Benchmark for LuPd3B (Pm-3m)

Lattice constant a: experiment: 4.09 Å (diffraction) | calculated: PBEsol 4.229 Å
Volume: experiment: 13.68 Å³/atom (diffraction) | calculated: HSE06 15.47 Å³/atom; PBEsol 15.13 Å³/atom; LDA+U 14.69 Å³/atom; HISS 15.4 Å³/atom; MACE-MPA-0 (machine-learned potential) 15.58 Å³/atom; r2SCAN 15.39 Å³/atom; PET-OMat-S (machine-learned potential) 15.64 Å³/atom